formula, symmetry, system, method, remark, top optical phonon [cm⁻¹], experiment
SbSeCl, P3m1, -, r²SCAN+D3(BJ), without LO-TO splitting, 227, -
rhombohedral ordered In0.75Ga0.25P0.25Sb0.75, R3m, under 1.5 GPa, GGA-PBEsol, without LO-TO splitting, 306, -
LaY3Sb2Se2, Pm, -, PET-OMAD-S (machine-learned potential), without LO-TO splitting, 188, -
beta-Sn, I41/amd, -, DFT-LDA, without LO-TO splitting, 136, "highest zone-centre phonon 132.5 cm⁻¹ (β-Sn, Γ5 mode, neutron scattering)"
two-layer pseudowollastonite (CaSiO3), -, uniaxially strained by -1.2% along [001], GGA-PBEsol, without LO-TO splitting, 1148, -
cubic TiMgF6, Fm-3m, -, GGA-PBEsol, without LO-TO splitting, 665, -
tetragonal SnCuBa, P4/nmm, -, HSE06 hybrid DFT, without LO-TO splitting, 153, -
tetragonal CuNa4KO2Se, P4/mmm, uniaxially strained by -3% along [001], GGA-PBEsol, without LO-TO splitting, 697, -
monoclinic ordered KAl0.5In0.5O2, P2/m, -, SevenNet-0 (machine-learned potential), without LO-TO splitting, 526, -
wurtz-stannite CdCu2SiSe4, -, "+3% uniaxial deformation along [010], cell otherwise fixed", SevenNet-l3i5 (machine-learned potential), without LO-TO splitting, 376, -
tetragonal Cu5Ag2, I4/mmm, -, MACE-MPA-0 (machine-learned potential), without LO-TO splitting, 221, -
VWCr2, Fm-3m, -, r2SCAN meta-GGA, without LO-TO splitting, 318, -
monoclinic Sn2CdPbSe4, C2/m, -, r2SCAN meta-GGA, without LO-TO splitting, 153, -
trigonal MgCd2S2Te, P3m1, -, PET-OMat-S (machine-learned potential), without LO-TO splitting, 286, -
rhombohedral ordered ZnS0.8Se0.2, R3m, -, Stillinger-Weber (force field), without LO-TO splitting, 467, -
half-Heusler HfIrBi, F-43m, -, PET-OMAD-S (machine-learned potential), without LO-TO splitting, 149, -
Mg2HgO3, R-3m, -, r2SCAN meta-GGA, without LO-TO splitting, 707, -
CsInRuH6, P312, -, GGA-PBEsol, without LO-TO splitting, 1960, -
cubic CuAgRhTa, F-43m, -, GGA-PBEsol, without LO-TO splitting, 189, -
tetragonal BaLi2Se2, I4/mmm, -, MACE-MPA-0 (machine-learned potential), without LO-TO splitting, 385, -
monoclinic ordered Ba0.5Sr0.5LaSe3, Cm, -, GGA-PBEsol, without LO-TO splitting, 201, -
SrZrF6, Cmme, -, GGA-PBEsol, without LO-TO splitting, 565, -
rutile PbO2, -, uniaxially strained by +1.5% along [100], GGA-PBEsol, without LO-TO splitting, 611, unstrained PbO2 (P42/mnm): highest zone-centre phonon 653 cm⁻¹ (Raman)
monoclinic ordered Ba1.5Sr1.5OSe2, C2, -, r2SCAN meta-GGA, without LO-TO splitting, 247, -